Calculated properties

crystal & symmetry & system & functional & calculated band-gap energy [eV] & expt. \\
\hline
VPbO2S & P4/mmm, #123 & at a pressure of 9 GPa & r2SCAN & 0.00 & - \\
Al2BiLaO6 & P-3m1, #164 & using the LaYAl2O6 cell parameters & PBEsol & 2.14 & - \\
InGaAs2 & P3m1 & +0.75% biaxial strain in the (11-20) plane & PBEsol & 0.00 & unstrained Ga0.5In0.5As (alloy, F-43m): band gap = 0.81 eV \\
NbHfN2 & P2/m, #10 & - & rSCAN & 0.00 & - \\
Hf3Zr3AlGe & R-3 & on the lattice of Hf3Zr3AlSn & LAK & 0.00 & - \\
ordered Si2.5Ge0.5N4 & Pm, #6 & - & PBE0@PBE & 6.17 & - \\
PtCu3 & Pm-3m & on the lattice of PtNi3 & SCAN & 0.00 & unstrained PtCu3 (ordered L1_2, Pm-3m): band gap = 0 eV (metallic, no gap) \\
VW2MoS8 & P3m1 & on the lattice of TaW2MoS8 & LDA & 0.00 & - \\
AlGa2As3 & Imm2, #44 & (001)-plane biaxial strain: -1% & LDA & 0.98 & - \\
RuWN & I-4m2, #119 & - & PBE & 0.00 & - \\
Cu2O & Pn-3m & - & PBE0 & 2.81 & band gap = 2.12 eV (cuprite, simple cubic, 300 K, time-resolved two-photon photoemission) \\
otavite (CdCO3) & R-3c, #167 & (10-10)-plane biaxial strain: -0.75% & MS2 & 3.16 & - \\